Simulation summary

compound  symmetry  system  functional  remark  result  measured
CGe4Si4Sn  R3m, no. 160  -  LDA  -  a 3.809 Å; cell parameter along the c axis 47.35 Å; mass density 4.468 g/cm³; average nearest-neighbor distance ⟨dNN⟩ 2.265 Å; shortest bond length from C to its first coordination sphere 1.888 Å; longest C–X distance (X = first-shell neighbor) 1.888 Å  -
lead germanide (PbGe7)  Pmm2, no. 25  -  PET-MAD-S 1.6 (machine-learned potential)  -  heat of formation 0.09 eV/atom  -
In  I4/mmm  -  PBEsol  doubtful  K0 45 GPa  bulk modulus 41 GPa (298 K)
potassium niobium chloride (KNbCl6)  F-43m, no. 216  +2.4% isotropic strain within the (001) plane  PBE+D3(BJ)  -  mass density 2.397 g/cm³; average nearest-neighbor distance ⟨dNN⟩ 2.502 Å; shortest bond length from K to its first coordination sphere 3.453 Å; longest K–X distance (X = first-shell neighbor) 3.553 Å  -
chromium tantalum oxide (CrTaO4)  Cmmm, no. 65  -  HSE06  doubtful: the step to a band edge, which was taken from another method's bands, may not hold here  calculated band-gap energy 2.27 eV  CrTaO4 (alloy, P42/mnm): band gap 2.82 eV (UV-vis diffuse reflectance)
TaHfCN  R3m  -  SevenNet-0 (machine-learned potential)  -  cell volume per atom 11.6 A^3/atom  -
Sn3SiGe4  P3m1  +0.5% biaxial strain in the (0001) plane  PBE+D3+SOC  -  density of states N(E) averaged over approximately EF ± 0.2 eV 0.081 states/eV per atom  -
ordered Hg0.25Zn0.75Te  Amm2, no. 38  -2% axial strain in the [010] direction  HSE06@PBE  -  calculated minimum direct energy gap 1.473 eV  -
platinum silicide (Pt2Si)  P-62m, no. 189  -3% isotropic strain within the (0001) plane  PBEsol  -  a 6.292 Å; cell parameter along the c axis 3.720 Å; mass density 16.34 g/cm³; average nearest-neighbor distance ⟨dNN⟩ 2.378 Å; shortest bond length from Pt to its first coordination sphere 2.326 Å; longest Pt–X distance (X = first-shell neighbor) 2.858 Å  unstrained Pt2Si (β, Fe2P type, P-62m): a = 6.54, c = 3.606 Å, density 16.271 g/cm³ (X-ray density)
La3N3O4Si2  Immm, no. 71  -  PET-OMAD-S (machine-learned potential)  -  K0 170 GPa  -
AlAsInP  Pmm2, no. 25  +2% axial strain along [100] at fixed cross-section  MS2  -  orientationally averaged effective hole mass (harmonic average) 0.222 m0  -
hafnium vanadium silicide (HfV3Si8)  Amm2, no. 38  +1.5% axial strain in the [001] direction  PBEsol  -  cell volume per atom 13.6 A^3/atom  -
tantalum tungsten nitride (TaWN2)  P3m1, no. 156  +2% axial strain in the [0001] direction  SCAN  -  cell volume per atom 12.2 A^3/atom  -
vanadium tin sulfide (VSnS4)  Cmmm, no. 65  under 3 GPa  PBE  -  net magnetic moment μ 0.18 μ_B/atom  -
pyrophanite (MnO3Ti)  -  -1.5% isotropic strain within the (0001) plane  PBEsol  doubtful  calculated band-gap energy 1.05 eV  -
AsAuF4  Cmmm, no. 65  -  r²SCAN+D3(BJ)  doubtful  orientationally averaged effective hole mass (harmonic average) 0.892 m0  -
B2 RuTi  Pm-3m, no. 221  -  optB88-vdW  -  density of states N(E) averaged over approximately EF ± 0.2 eV 0.273 states/eV per atom; Fermi velocity averaged over the Fermi surface 7.023 10⁵ m/s; G_VRH 105.3 GPa; Young's modulus (Voigt–Reuss–Hill average) 272.2 GPa; single-crystal elastic constant C11 416.4 GPa; single-crystal elastic constant C12 120.2 GPa  -
lanthanum yttrium oxide (La5YO9)  R3, no. 146  +2.4% isotropic strain within the (0001) plane  PBEsol  -  orientationally averaged effective hole mass (harmonic average) 2.071 m0  -
BeH2  P3121  -  PBE  without LO-TO splitting  maximum zone-center phonon frequency (no LO-TO splitting) 2053 1/cm  -
BiLaOTe2  P4/nmm, no. 129  -  r²SCAN+rVV10  -  average electron effective mass 0.14 m0  -
ordered MoS0.5Se1.5  -  two-dimensional crystal  LDA  doubtful  IP 5.96 eV  -
hafnium tungsten oxide (Hf3WO8)  Cmmm, no. 65  -0.5% isotropic strain within the (001) plane  PBE  -  cell volume per atom 12.4 A^3/atom  -
cubic CaCl3Rb  -  -  LDA  -  K0 33 GPa  -
hafnium tungsten titanium carbide (HfWTi3C5)  R3m, no. 160  +1% axial strain in the [0001] direction  PBE  -  density of states N(E) averaged over approximately EF ± 0.2 eV 0.222 states/eV per atom  -
NiFePBr  -  sheet, +1.6% uniaxial strain in its plane, at right angles to a shortest lattice vector  PBEsol  -  a 3.457 Å; lattice constant b 3.768 Å; average nearest-neighbor distance ⟨dNN⟩ 2.199 Å; thickness between the outermost atoms 2.746 Å; shortest bond length from Fe to its first coordination sphere 2.146 Å; longest Fe–X distance (X = first-shell neighbor) 2.573 Å  -
ordered Si0.5Ge0.5  P63mc, no. 186  -  SCAN  -  calculated minimum direct energy gap 0.548 eV  -
lanthanum lutetium aluminum oxide (LaLuAl2O6)  I-42m, no. 121  -  PBE  -  calculated minimum direct energy gap 3.908 eV  -
ordered Hf0.25Ti0.75Si  Pmmm, no. 47  -  PET-MAD-S 1.6 (machine-learned potential)  -  cell volume per atom 15.2 A^3/atom  -
platinum iridium silicide (PtIrSi)  F-43m, no. 216  -  PBEsol  -  single-crystal elastic constant C44 66.96 GPa; Voigt-Reuss-Hill Poisson ratio ν_VRH 0.333; longitudinal wave velocity of the polycrystalline aggregate 5.013 km/s; vt (polycrystal) 2.511 km/s; elastic Debye temperature θD 341.6 K  -
CSn3  P-4m2, no. 115  -  PBEsol  -  heat of formation 0.60 eV/atom  -
hafnium tungsten oxide (HfWO5)  I4mm, no. 107  -  HSE06@PBE  -  calculated band-gap energy 3.30 eV  -
lutetium lanthanum aluminum oxide (Lu2LaAlO6)  I4/m, no. 87  -  PBE+rVV10L  -  average electron effective mass 0.34 m0  -